## monoclinic P$_{2}$Sr [P2$_{1}$/c]
strained cells' levels (r²SCAN, without spin-orbit coupling) results
electrons' deformation potential: 3.2 eV

## monoclinic C$_{3}$Cr$_{2}$Yb$_{2}$ [C2/m]
r2SCAN results
density: 8.65 g/cm³
energy above competing phases: -4 meV/atom
cohesive energy: 5.09 eV/atom
states at Fermi level: 0.51 per eV per atom

## rhombohedral Be$_{3}$Ni$_{4}$Si [R$\bar{3}$m]
r2SCAN results
net moment: 0.00 μB per atom

## MgZr8 [Cmcm], (110) surface
r2SCAN results
work function: 3.66 eV

## triclinic SbSe$_{3}$Te [P$\bar{1}$]
r²SCAN+rVV10 results
energy of formation: -0.08 eV per atom

## YbPd [Pm-3m], (211) surface
r2SCAN results
surface energy: 1.07 J/m²

## monoclinic C$_{2}$N$_{3}$Ti$_{8}$ [C2/m]
r2SCAN results
root-mean-square Fermi velocity: 2.72 10⁵ m/s
plasma frequency along a: 3.32 eV
plasma frequency along b: 2.86 eV
plasma frequency along c: 2.47 eV

## monoclinic P$_{2}$Te$_{3}$ [P2$_{1}$/c]
r²SCAN+rVV10 results
lattice thermal conductivity in its best direction at 300 K by the Boltzmann equation in r2SCAN: 2.72 W/(m K)

## two-layer pseudowollastonite (calcium metasilicate)
r²SCAN, Reuss's bound at 300 K results
Reuss bulk modulus at 300 K by r2SCAN: 81.8 GPa
lab value: bulk modulus = 76 GPa (single crystal, single-crystal XRD in diamond anvil cell to 13.6 GPa)

## (001) orthorhombic Rh$_{2}$Ta surface [Pnma]
r2SCAN results
work function: 4.23 eV

## rock-salt yttrium antimonide
r2SCAN results
density: 5.84 g/cm³
energy above competing phases: -309 meV/atom
cohesive energy: 4.73 eV/atom
states at Fermi level: 0.11 per eV per atom
lab value: density = 5.97 g/cm³ (cubic), cohesive energy = 911 kJ/mol (heats of formation)

## orthorhombic Ca$_{2}$GaGe [Amm2]
r2SCAN results
calculated band gap: 0.00 eV